{"formula": "B19 TiPd", "sg": "Pmma", "xc": "WC", "DOS within ~0.2 eV of EF [states/eV per atom]": 1.183, "mean Fermi velocity ⟨vF⟩ [10⁵ m/s]": 2.985}
{"formula": "GaAl2B2P5", "sg": "Imm2", "xc": "r2SCAN", "remark": "without LO-TO splitting", "highest-frequency Γ mode without LO–TO splitting [cm-1]": 687}
{"formula": "CsScSeTe", "sg": "R3m", "xc": "PBEsol", "bulk elastic modulus [GPa]": 37}
{"formula": "MoN", "sg": "P6_3/mmc", "xc": "mBEEF", "V/N [Å³/atom]": 10, "measured": "MoN (P63mc): volume 10.01 Å³/atom (diffraction)"}